We ran LDA on monoclinic HfPtS₄ in P2/m (+2% axial strain in the [100] direction) and found that its theoretical direct gap E_g,dir is 0.800 eV.
When monoclinic LaAgW₂O₈ in C2/m ((001) biaxial strain, ε = -1%) is calculated with HSE06@PBE, the theoretical direct gap E_g,dir is 4.884 eV.
We ran B3LYP on orthorhombic ordered Ga₀.₅Al₀.₅As₀.₅Sb₀.₅ in Pmm2 (+2% strain along [100], no Poisson relaxation) and found that its theoretical direct gap E_g,dir is 1.168 eV.
We ran HSE06 on a two-dimensional (2D) nanosheet of SnSSe and found that its theoretical direct gap E_g,dir is 2.216 eV.
When Ge3Si3N8 in Pm (+1.5% biaxial strain in the (100) plane) is calculated with HSE06@PBE, the theoretical direct gap E_g,dir is 4.735 eV.
When tetragonal ordered Sc₀.₆In₀.₄N in I4/mmm (+2.25% strain along [001], no Poisson relaxation) is calculated with r2SCAN, the theoretical direct gap E_g,dir is 1.007 eV.
We ran mBJ on orthorhombic SrSnZr₂O₆ in Pmm2 and found that its theoretical direct gap E_g,dir is 3.647 eV.
When monoclinic ordered Sn₀.₅Si₀.₅O₂ in C2 ((100) biaxial strain, ε = -3%) is calculated with PBE, the theoretical direct gap E_g,dir is 2.894 eV.
When Al5BN6 in R3 (+1% biaxial strain in the (0001) plane) is calculated with TPSS, the theoretical direct gap E_g,dir is 4.321 eV.
When Al2PAs in P3m1 is calculated with PBEsol, the theoretical direct gap E_g,dir is 1.870 eV.
When tetragonal ordered Sc₀.₇₅In₀.₂₅N in I4/mmm is calculated with PBEsol, the theoretical direct gap E_g,dir is 0.625 eV.
When hexagonal KGaSnO₄ in P6₃ is calculated with HSE06@PBE, the theoretical direct gap E_g,dir is 4.088 eV.
When orthorhombic GaAl₂As₃ in Imm2 (-3.6% axial strain in the [100] direction) is calculated with HSE06, the theoretical direct gap E_g,dir is 2.164 eV.
We ran PBE0 on Cd2MgSSe2 in I-4m2 and found that its theoretical direct gap E_g,dir is 2.909 eV.
When spinel MgGa₂O₄ (external pressure of 1.5 GPa) is calculated with HSE06@PBE, the theoretical direct gap E_g,dir is 5.082 eV.
We ran PBE0@PBE on rhombohedral ordered Mg₀.₅Cd₀.₅HfO₃ in R3 (applied [0001]–[112̄0] shear of +1.12%) and found that its theoretical direct gap E_g,dir is 6.139 eV.
When rhombohedral InFeO₃ in R32 (-1.5% axial strain in the [0001] direction) is calculated with PBE, the theoretical direct gap E_g,dir is 0.948 eV.
We ran GW (G₀W₀@PBE) on tetragonal CsLiSnN₂ in P4̄m2 ((001) biaxial strain, ε = -0.5%) and found that its theoretical direct gap E_g,dir is 1.480 eV.
When OI-HfO₂ (+1.6% biaxial (001) strain at constant perpendicular cell length) is calculated with HSE06@PBE, the theoretical direct gap E_g,dir is 5.841 eV. As measured, unstrained HfO2 (monoclinic, P21/c) has a smallest direct gap of 5.61 eV (powder, 300 K, diffuse reflectance).
We ran PBE on cubic Na₂YAuI₆ in Fm3̄m and found that its theoretical direct gap E_g,dir is 1.688 eV.
We ran HSE06@PBE on monoclinic In₄Te₅O in Cm and found that its theoretical direct gap E_g,dir is 1.334 eV.
When monoclinic ZrO2 in P21/c is calculated with GW (G₀W₀@PBE), the theoretical direct gap E_g,dir is 5.166 eV. As measured, it has a smallest direct gap of 5.3 eV (monoclinic, electron energy loss spectroscopy).
We ran BLYP+D3 on CdMg3Se2Te2 in Pm and found that its theoretical direct gap E_g,dir is 1.411 eV.
We ran GW (G₀W₀@PBE) on wurtzite AlSb in P6₃mc and found that its theoretical direct gap E_g,dir is 1.646 eV. Measurements on AlSb (zincblende, F-43m) find a smallest direct gap of 2.22 eV (298 K, electroreflectance).
We ran PBEsol on InGaO3 in R-3 and found that its theoretical direct gap E_g,dir is 1.851 eV. Measurements on InGaO3 (β-Ga2O3 type, C2/m) find a band gap of 3.3 eV (approximate).
When a two-dimensional (2D) nanosheet of ordered SnZr₀.₅Ti₀.₅S₄ is calculated with HSEsol, the theoretical direct gap E_g,dir is 1.523 eV.
When CdZnNbVO7 in P1 (-2% biaxial strain in the (001) plane) is calculated with r²SCAN+rVV10, the theoretical direct gap E_g,dir is 3.278 eV.
We ran SCAN on TiO2 in Pca21 (on the lattice of ZrO2) and found that its theoretical direct gap E_g,dir is 2.589 eV. In the lab, unstrained TiO2 (anatase, I41/amd) shows a smallest direct gap of 3.98 eV (experiment quoted from earlier work).
We ran rev-vdW-DF2 on trigonal ScLuO₃ in P3m1 and found that its theoretical direct gap E_g,dir is 4.071 eV.
When trigonal BaSrCaMgSi₂O₈ in P3m1 (+1.5% axial strain in the [0001] direction) is calculated with PBE0@PBE, the theoretical direct gap E_g,dir is 7.160 eV.
We ran GLLB-SC on trigonal AuCu₂I₃ in P3m1 (-1.2% axial strain in the [112̄0] direction) and found that its theoretical direct gap E_g,dir is 1.381 eV.
When monoclinic PbCd₃Se₄ in Cm ((100) biaxial strain, ε = -1.2%) is calculated with PW91, the theoretical direct gap E_g,dir is 1.685 eV.